Within HSE06@PBE, scrutinyite-type stannic oxide is found to have a calculated minimum vertical band gap of 2.609 eV. As measured, SnO2 (Pbcn) has a band gap of 3.74 eV (film, optical transmission).
Within DFT-r2SCAN, a neutral vacant platinum site (5-fold site) in MoPt2Si3 (space group Pmc21) (pure-element reservoirs, 24-atom supercell) is found to have a formation energy of 2.63 eV.
Within optB88-vdW, a sheet of Bi2Sb2S3Te3 (space group C2/m) (2 layers) is found to have a calculated bandgap of 0.58 eV.
Within PBE+D3(BJ), Hf2ZrS4Te2 (space group C2/m) is found to have an average bond length from Te to its 3 closest atoms of 2.888 angstrom.
Within HSE06@PBE, the (001) surface of reidite (ZrSiO4) (space group I41/a) (10.5 Å film) is found to have a calculated bandgap of 6.23 eV. Experimentally, bulk ZrSiO4 (I41/amd) has a band gap of 7.1 eV (estimate from synchrotron-excited luminescence spectra).
Within DFT-r2SCAN, gallium replacing iridium in iridium dioxide (space group Pa-3) (1 of 8 replaced) is found to have a lattice parameter a of 4.870 angstrom, an average distance from the dopant site to its 6 nearest neighbors of 2.000 angstrom and a change in cell volume per atom of -0.669 %.
Within DFT-r2SCAN, magnesium replacing gold (2-fold site) in Au2PbP2 (space group Cmcm) (1 of 12 replaced) is found to have a substitutional energy of -0.09 eV.
Lead replacing scandium (site 2 of 2) in YSc4N5 (space group Immm) (1 of 12 replaced) was studied in DFT-PBE, where its lattice parameter a equals 3.270 angstrom, its cell length b equals 4.645 angstrom, its cell parameter along the c axis equals 16.42 angstrom, its average distance from the dopant site to its 6 nearest neighbors equals 2.484 angstrom and its change in cell volume per atom equals 2.597 %.
the CaLiAs(10-10) surface (space group P-62m) (12.4 Å slab) was studied in HSE06@PBE, where its ionization energy equals 3.33 eV.
Within DFT (LDA), neutral antisite tin on the zirconium sublattice in ZrSnS4 (space group Pc) (pure-element reservoirs, 24-atom supercell) (remark: doubtful: it includes the strain energy of another functional's geometry) is found to have a formation energy of 4.49 eV.
ordered Sn0.25Si0.25Ge0.5 (space group Pm) was studied in DFT-PBEsol, where its DOS within ~0.4 eV of E_F equals 0.074 states/eV per atom.
Within DFT (LDA), a two-dimensional crystal of Fe2AsI (space group P4mm) (layer number N = 1) is found to have a net magnetic moment μ of 1.36 μ_B/atom.
The (110) surface of L10 NiFe (space group P4/mmm) (8.7 Å film) was studied in RPBE, where its vacuum work function equals 4.43 eV.
Au3In (space group Fmmm) was studied in DFT-r2SCAN, where its DOS within ~0.4 eV of E_F equals 0.266 states/eV per atom.
the YInN2(110) surface (space group P4/mmm) (7.2 Å slab) was studied in DFT-PBE (remark: doubtful), where its DOS within ~0.2 eV of E_F equals 0.085 states/eV per atom.
The (001) surface of MgC2 (space group I4/mmm) (16.9 Å film) was studied in DFT-PBE (remark: doubtful: it includes the strain energy of another functional's geometry), where its surface energy per unit area equals 0.97 J/m2.
Within DFT-PBEsol, the tetragonal tungstic oxide(100) surface (space group P4/ncc) (13.2 Å slab) is found to have a surface energy per unit area of 0.97 J/m2.
Within PET-OMat-S (machine-learned potential), the (100) surface of BaFe2S4 (space group I4/m) (7.3 Å film) is found to have a surface energy per unit area of 0.16 J/m2.
Within PBEsol+D3(BJ), bismuth replacing tellurium in ordered InTe0.25Se0.5S0.25 (space group P3m1) (1 of 4 replaced) (remark: doubtful: it includes the strain energy of another functional's geometry) is found to have a substitutional energy of 1.08 eV.
Within PET-OMat-S (machine-learned potential), ordered Sn0.5Si0.5C (space group R3m) is found to have a lowest zone-centre optic mode frequency (negative when imaginary) of 174.8 1/cm.
Within LAK, nitrogen replacing oxygen (site 3 of 6) in ordered Al1.5Ga0.5O3 (space group Cm) (1 of 24 replaced) (remark: doubtful: it includes the strain energy of another functional's geometry) is found to have a substitutional energy of 5.73 eV.
Within DFT (LDA), neutral antisite silicon on the nickel sublattice in CoNiSi4 (space group R-3m) (pure-element reservoirs, 24-atom supercell) (remark: doubtful: it includes the strain energy of another functional's geometry) is found to have a formation energy of 2.96 eV.
Within DFT-PBEsol, chlorine replacing oxygen in monoclinic sodium hydroxide (1 of 8 replaced) (remark: doubtful) is found to have a total spin moment m_s of the cell of 0.125 Bohr magnetons and a largest on-site spin moment of 0.002 Bohr magnetons.
RuIr2NiAl4 (space group R-3m) was studied in DFT-PBEsol, where its enthalpy of formation equals -0.82 eV per atom.
Within DFT-PBEsol, a (0001)-cut slab of Ti3Pb (roughly 10 Å in thickness, outermost Pb sites occupied by Sn) is found to have a vacuum work function of 4.31 eV.
Rb2TeBr3Cl3 (space group Fmm2) was studied in MACE-MPA-0 (machine-learned potential), where its highest Γ-point phonon frequency of the simulation cell equals 249.1 1/cm.
Germanium replacing antimony in ordered GaSb0.5As0.5 (space group Pmm2) (-0.8% biaxial strain in the (100) plane (cubic {110}), 25% Ge substitution) was studied in DFT-PBEsol, where its calculated HOMO-LUMO gap equals 0.000 eV.
HfZrTiN3 (space group Imm2) was studied in SevenNet-0 (machine-learned potential), where its lowest zone-centre optic mode frequency (negative when imaginary) equals 117.3 1/cm.
alpha-vanadia was studied in DFT-HSE06, where its calculated bandgap equals 3.23 eV. In experiments on it, the optical gap is 2.31 eV (powder, diffuse reflectance).
Within mBJ, neutral antisite hafnium on the zirconium sublattice (site 2 of 2) in ordered Hf0.25Zr0.75O2 (space group Amm2) (supercell of 24 atoms) is found to have a calculated largest spacing between adjacent energy levels near the Fermi level of 5.191 eV and a calculated HOMO-LUMO gap of 5.191 eV.
Within PBE+D3(BJ), the potassium chloride(001) surface (15.6 Å slab) is found to have an ionization energy of 6.23 eV. Experiment gives KCl (Fm-3m) an ionisation energy of 8.6 eV (slow-electron absorption).
Within DFT-PBE, the monoclinic silver(I) carbonate(001) surface (4.9 Å slab) (remark: doubtful: it includes the strain energy of another functional's geometry) is found to have a surface energy per unit area of 0.35 J/m2.